* Al7P4Sb3 (R3m): r2SCAN (remark: doubtful) κ_L along the c axis at room temperature 12.46 W/(m K)
* tetragonal MgCdHg2Te4 (P-42m, No. 111): r2SCAN (remark: doubtful) κ_L along the c axis at room temperature 0.872 W/(m K)
* InAl4P4Sb (R3m): r2SCAN (remark: doubtful: the differences between the cells may be largely numerical noise or rounding) κ_L along the c axis at room temperature 17.08 W/(m K)
* tetragonal CuTl2PS2 (I-4m2, No. 119): r2SCAN (remark: doubtful; metallic, and in good metals electrons carry most of the heat; the lattice part leaves out scattering by electrons, so may be too high) κ_L along the c axis at room temperature 2.929 W/(m K)
* rhombohedral ordered InP0.6Sb0.4 (R3m, No. 160): PBEsol (remark: doubtful) κ_L along the c axis at room temperature 6.228 W/(m K)
* rhombohedral Sr2AuP (R3m, No. 160): r2SCAN (remark: doubtful) κ_L along the c axis at room temperature 0.928 W/(m K)
* CuAu-ordered Al0.5Ga0.5N: PBEsol (remark: doubtful: two programs disagree under PBEsol) κ_L along the c axis at room temperature 110.4 W/(m K)
* epsilon-indium(II) selenide (P-6m2, No. 187): r²SCAN+D3(BJ) (remark: doubtful: two programs disagree under rev-vdW-DF2) κ_L along the c axis at room temperature 1.302 W/(m K) [expt.: InSe (R3m): thermal conductivity 0.76 W/(m K) (along c, 295 K, time-domain thermoreflectance)]
* tetragonal MgAg2GeS4 (P-42m, No. 111): r2SCAN (remark: doubtful) κ_L along the c axis at room temperature 0.866 W/(m K)
* CdI2-type hafnium(IV) sulfide: r²SCAN+D3(BJ) (remark: doubtful: two programs disagree under rev-vdW-DF2) κ_L along the c axis at room temperature 2.977 W/(m K)
* rhombohedral zinc(II) fluoride (R-3m, No. 166): rev-vdW-DF2 (remark: doubtful) κ_L along the c axis at room temperature 1.789 W/(m K)
* trigonal CaZn5O6 (P31m, No. 157): r2SCAN (remark: doubtful: two programs disagree under PBEsol) κ_L along the c axis at room temperature 13.94 W/(m K)
* chalcopyrite InGaP2 (I-42d): r2SCAN (remark: doubtful) κ_L along the c axis at room temperature 37.77 W/(m K)
* trigonal YSc2Al3N6 (P-3m1, No. 164): r2SCAN (remark: doubtful) κ_L along the c axis at room temperature 7.766 W/(m K)
* tetragonal BeHgS2 (P-4m2, No. 115): r2SCAN (remark: doubtful: two programs disagree under PBEsol) κ_L along the c axis at room temperature 1.658 W/(m K)
* tetragonal BaMg2P2 (I4/mmm, No. 139): r2SCAN (remark: doubtful: two programs disagree under PBEsol) κ_L along the c axis at room temperature 2.019 W/(m K)
* trigonal HgZn2S2Te (P3m1, No. 156): PBEsol (remark: doubtful) κ_L along the c axis at room temperature 1.800 W/(m K)
* rhombohedral tungsten(IV) sulfide, under +4.5% shear between [1-100] and [11-20]: r²SCAN+D3(BJ) (remark: doubtful: two programs disagree under rev-vdW-DF2) κ_L along the c axis at room temperature 3.288 W/(m K) [expt.: unstrained WS2 (P63/mmc): thermal conductivity 2.9 W/(m K) (along c, 295 K, frequency-domain thermoreflectance)]
* MgCN2 (R-3m), +3% uniaxial strain along [0001]: r2SCAN (remark: doubtful) κ_L along the c axis at room temperature 31.59 W/(m K)
* ZrSiC2 (P3m1), at 7.5 GPa: PBEsol (remark: doubtful: two programs disagree under PBEsol) κ_L along the c axis at room temperature 17.07 W/(m K)
* GeSi3 (P-4m2), at 0.5 GPa: r2SCAN (remark: doubtful: two programs disagree under PBEsol) κ_L along the c axis at room temperature 77.03 W/(m K) [expt.: Si0.75Ge0.25 (alloy, amorphous): thermal conductivity 0.76 W/(m K) (film, differential 3-omega)]
* rhombohedral InAl4P2Sb3 (R3m, No. 160): PBEsol (remark: doubtful) κ_L along the c axis at room temperature 3.230 W/(m K)
* rhombohedral copper indium disulfide (R3m, No. 160): PBEsol (remark: doubtful) κ_L along the c axis at room temperature 2.877 W/(m K) [expt.: CuInS2 (chalcopyrite, I-42d): thermal conductivity 0.037 W/(cm K)]
* rhombohedral ordered CdS0.25Te0.75 (R3m, No. 160): r2SCAN (remark: doubtful) κ_L along the c axis at room temperature 3.186 W/(m K)
* tetragonal AgIn3As2Se2 (P-4m2, No. 115): PBEsol (remark: doubtful) κ_L along the c axis at room temperature 1.670 W/(m K)
* rhombohedral InGa2AlO6 (R-3, No. 148): r2SCAN (remark: doubtful) κ_L along the c axis at room temperature 6.906 W/(m K)
* tetragonal Li2HgSiSe4 (I-42m, No. 121): r2SCAN (remark: doubtful) κ_L along the c axis at room temperature 1.753 W/(m K)
* Ga7AlAs7Bi (R3m): r2SCAN (remark: doubtful; metallic, and in good metals electrons carry most of the heat; the lattice part leaves out scattering by electrons, so may be too high) κ_L along the c axis at room temperature 5.927 W/(m K)
* rhombohedral ordered Sn0.125Si0.375Ge0.5 (R3m, No. 160): r2SCAN (remark: doubtful) κ_L along the c axis at room temperature 18.66 W/(m K)
* Sc4InAl3N8 (R3m): r2SCAN (remark: doubtful) κ_L along the c axis at room temperature 7.926 W/(m K)
* tetragonal lutetium orthosilicate (I41/amd, No. 141): r2SCAN (remark: doubtful) κ_L along the c axis at room temperature 4.931 W/(m K) [expt.: Lu2SiO5 (monoclinic C, C2/c): thermal conductivity 5.3 W/(m K) (single crystal)]
* Ti4Pt3NiGe4 (R3m): PBEsol (remark: doubtful) κ_L along the c axis at room temperature 10.89 W/(m K)